{"compound": "MoTa2O8", "space_group": "Cmmm", "method": "PBEsol", "remark": "doubtful", "density of states within about 0.4 eV of the Fermi level [states/eV per atom]": 0.057}
{"compound": "titanium mononitride (TiN)", "space_group": "Fm-3m", "system": "lattice fixed to that of HfN", "method": "PBE", "density of states within about 0.2 eV of the Fermi level [states/eV per atom]": 0.576, "mean Fermi velocity [10⁵ m/s]": 5.533}
{"compound": "Ga4Eu", "space_group": "I4/mmm", "method": "PBE", "lattice constant a [Å]": 4.431, "lattice constant c [Å]": 10.62, "density [g/cm³]": 6.865, "mean distance to the nearest neighbour [Å]": 2.719, "shortest distance from Eu to its first shell of neighbours [Å]": 3.371, "longest distance from Eu to its first shell of neighbours [Å]": 3.457, "observed": "a = 4.396, c = 10.661 Å (BaAl4-type tetragonal, 300 K, powder XRD)"}
{"compound": "rubidium cadmium trifluoride (RbCdF3)", "space_group": "Pm-3m", "system": "-2.25% biaxial strain parallel to (110)", "method": "WC", "volume [Å³ per atom]": 17}
{"compound": "In6TeS5", "system": "sheet, +0.75% uniaxial strain along a shortest lattice vector", "method": "PBE", "computed band gap [eV]": 1.9}
{"compound": "Y2RhZn", "space_group": "P4/mmm", "system": "-3% biaxial strain in the (001) plane", "method": "PBEsol", "computed band gap [eV]": 0.0}
{"compound": "Fe2CoPd", "space_group": "P4/mmm", "system": "-1.5% biaxial strain in the (001) plane", "method": "PBE", "remark": "without LO-TO splitting", "top optical phonon [cm⁻¹]": 249}
{"compound": "Sn2PbBaO6", "space_group": "P4/mmm", "system": "uniaxial strain ε = +1% along [001]", "method": "SevenNet-0 (machine-learned potential)", "energy relative to the unstrained cell [meV/atom]": 0.945, "uniaxial stress, positive in tension [GPa]": 2.083}
{"compound": "8H-silicon carbide", "space_group": "P6_3mc", "system": "+3% biaxial strain parallel to (0001)", "method": "PBEsol", "volume [Å³ per atom]": 11, "observed": "unstrained SiC (8-layer polytype, P63mc): volume 10.34 Å³/atom (diffraction)"}
{"compound": "ordered Sc0.75Al0.25N", "space_group": "Cmmm", "system": "uniaxial strain ε = -1% along [001]", "method": "PBEsol", "remark": "without LO-TO splitting", "top optical phonon [cm⁻¹]": 697}
{"compound": "CuFeO4", "space_group": "Amm2", "method": "rev-vdW-DF2", "energy of formation [eV per atom]": -0.7}
{"compound": "AlGaIn2As4", "space_group": "I-4", "method": "PET-OMat-S (machine-learned potential)", "volume [Å³ per atom]": 26}
{"compound": "TaPO5", "space_group": "C2/c", "system": "-3.6% biaxial strain parallel to (100)", "method": "r2SCAN", "longest distance from P to its first shell of neighbours [Å]": 1.532, "strain normal to the (100) plane [%]": 0.609}
{"compound": "HfZr3C3N", "space_group": "R3m", "method": "PET-OMAD-S (machine-learned potential)", "volume [Å³ per atom]": 12}
{"compound": "Hf3Ge3N8", "space_group": "Imm2", "method": "PBE", "volume [Å³ per atom]": 12}
{"compound": "Mo3ReS6Se2", "space_group": "P3m1", "method": "TPSS", "density of states within about 0.4 eV of the Fermi level [states/eV per atom]": 0.247}
{"compound": "Al3Sc4N7", "space_group": "R-3m", "system": "+1% biaxial strain parallel to (0001)", "method": "r2SCAN", "strain normal to the (0001) plane [%]": -0.339}
{"compound": "NiFeB2", "space_group": "Amm2", "system": "-1% biaxial strain parallel to (001)", "method": "PBEsol", "volume [Å³ per atom]": 8}
{"compound": "NaPt3Al", "space_group": "P6/mmm", "system": "+1% uniaxial strain along [0001]", "method": "TPSS", "remark": "doubtful", "density of states within about 0.2 eV of the Fermi level [states/eV per atom]": 0.334}
{"compound": "PdCoOTe", "space_group": "R3m", "system": "on the lattice of PdCoOSe", "method": "PBE", "net moment [μB per atom]": 0.6}
{"compound": "Te2MoO9", "space_group": "Cmmm", "system": "on the lattice of W2MoO9", "method": "PBE", "mean distance to the nearest neighbour [Å]": 1.926, "mean distance from the Te site to its 6 nearest neighbours [Å]": 1.943}
{"compound": "ZrSi5N8", "space_group": "I-4", "method": "PBEsol", "lowest optical phonon at the zone centre (negative if imaginary) [cm⁻¹]": 49.06, "mean electronic relative permittivity": 5.485, "long-wavelength refractive index (mean over directions)": 2.342, "birefringence (extraordinary less ordinary index)": 0.025}
{"compound": "In3La5", "space_group": "P6_3/mcm", "method": "PET-MAD-S 1.6 (machine-learned potential)", "volume [Å³ per atom]": 34}
{"compound": "wurtzite cadmium selenide", "system": "uniaxial strain ε = +1% along [0001]", "method": "bond-order (force field)", "remark": "without LO-TO splitting", "top optical phonon [cm⁻¹]": 227}
{"compound": "fluorite cadmium(II) fluoride", "method": "r2SCAN", "lowest optical phonon at the zone centre (negative if imaginary) [cm⁻¹]": 234.8}
{"compound": "CoCe2O4", "space_group": "I4/mmm", "method": "PBE", "net moment [μB per atom]": 0.4}
{"compound": "gamma-trilithium phosphate", "method": "PBEsol", "volume [Å³ per atom]": 10, "observed": "volume 9.89 Å³/atom (diffraction)"}
{"compound": "GaZnInO4", "space_group": "R3m", "system": "at 7.5 GPa", "method": "SevenNet-l3i5 (machine-learned potential)", "volume [Å³ per atom]": 12}
{"compound": "Ir3LaSi2", "space_group": "P6/mmm", "system": "under 7.5 GPa pressure", "method": "TPSS", "computed band gap [eV]": 0.0}
{"compound": "TiHfPb2O6", "space_group": "P4mm", "system": "-0.8% biaxial strain parallel to (001)", "method": "PBE", "hole mass (harmonic mean over directions) [m_e]": 0.549, "energy relative to the unstrained cell [meV/atom]": 0.554, "mean in-plane stress, positive in tension [GPa]": -0.850}
{"compound": "TaVSiGe", "space_group": "Pmm2", "system": "under 16 GPa pressure", "method": "PBE", "lattice constant a [Å]": 2.974, "lattice constant b [Å]": 7.884, "lattice constant c [Å]": 4.823, "density [g/cm³]": 9.769, "mean distance to the nearest neighbour [Å]": 2.529, "mean distance from the V site to its 12 nearest neighbours [Å]": 2.686}
{"compound": "FeRuBi2O6", "space_group": "R3", "system": "+2% biaxial strain parallel to (0001)", "method": "MACE-MPA-0 (machine-learned potential)", "remark": "doubtful: the reference from which the result counts may be unsound", "energy relative to the unstrained cell [meV/atom]": 0.201}